{"compound": "K₂RbTlI₄", "space_group": "#10", "method": "PBEsol", "cell volume per atom [Å³ per atom]": 44}
{"compound": "NbMoSiGe", "space_group": "#25", "method": "PBEsol", "cell volume per atom [Å³ per atom]": 16}
{"compound": "Na₂AuCuTe₂", "space_group": "#187", "method": "MACE-MPA-0 (machine-learned potential)", "cell volume per atom [Å³ per atom]": 27}
{"compound": "TaAu₂", "space_group": "#191", "method": "PBEsol", "cell volume per atom [Å³ per atom]": 17}
{"compound": "CaLaAgS3", "space_group": "P21/m", "method": "PET-OMat-S (machine-learned potential)", "cell volume per atom [Å³ per atom]": 24}
{"compound": "VMo", "space_group": "#35", "method": "PET-OMAD-S (machine-learned potential)", "cell volume per atom [Å³ per atom]": 14}
{"compound": "AgAlSiS₄", "space_group": "#82", "method": "SG4", "cell volume per atom [Å³ per atom]": 20}
{"compound": "La₂Ti₄CoIr₃", "space_group": "#38", "method": "PBEsol", "cell volume per atom [Å³ per atom]": 19}
{"compound": "InAlP2", "space_group": "Pmn21", "method": "vdW-DF3-opt2", "cell volume per atom [Å³ per atom]": 23}
{"compound": "Ir2ZnGa", "space_group": "P4/mmm", "method": "HSE06", "cell volume per atom [Å³ per atom]": 14}
{"compound": "ZrTi5O3", "space_group": "P31m", "method": "r2SCAN", "cell volume per atom [Å³ per atom]": 13}
{"compound": "W₂V₃MoCr₂", "space_group": "#107", "method": "PBEsol", "cell volume per atom [Å³ per atom]": 13}
{"compound": "Rb₂TeCl₂Br₄", "space_group": "#87", "method": "revPBE0", "cell volume per atom [Å³ per atom]": 38}
{"compound": "Pd₅Al", "space_group": "#123", "method": "MS1", "cell volume per atom [Å³ per atom]": 14}
{"compound": "Hf₄FeNi", "space_group": "#123", "method": "r2SCAN", "cell volume per atom [Å³ per atom]": 18}
{"compound": "In₂O₃", "space_group": "#160", "method": "SCAN+rVV10", "cell volume per atom [Å³ per atom]": 13, "observed": "In2O3 (R-3c): volume = 12.61 Å³/atom (diffraction)"}
{"compound": "FeB-type TiSi", "system": "biaxial ε_∥ = +0.8%, (100) plane", "method": "PBEsol", "cell volume per atom [Å³ per atom]": 15}
{"compound": "Al4CO4", "space_group": "Cmc21", "system": "+1% biaxial strain in the (001) plane", "method": "MS-PBEl", "cell volume per atom [Å³ per atom]": 13, "observed": "unstrained Al4CO4 (Cmc21): volume = 12.46 Å³/atom (diffraction)"}
{"compound": "LiAl2", "space_group": "Fm-3m", "method": "vdW-DF", "cell volume per atom [Å³ per atom]": 19}
{"compound": "Mg₂AgGaTe₄", "space_group": "#121", "system": "+3% [001] uniaxial strain", "method": "PBEsol", "cell volume per atom [Å³ per atom]": 32}
{"compound": "CdSiPBi", "space_group": "I212121", "system": "-1.2% uniaxial strain along [010]", "method": "CAM-B3LYP", "cell volume per atom [Å³ per atom]": 27}
{"compound": "MgCd4Te5", "space_group": "I-4", "method": "PET-OMAD-S+D3(BJ) (machine-learned potential)", "cell volume per atom [Å³ per atom]": 33}
{"compound": "NaIrF₆", "space_group": "#148", "method": "PBEsol", "remark": "doubtful: two programs disagree under PBEsol", "cell volume per atom [Å³ per atom]": 16}
{"compound": "Mg₂Pd₃Sn", "space_group": "#164", "method": "PBEsol", "cell volume per atom [Å³ per atom]": 16}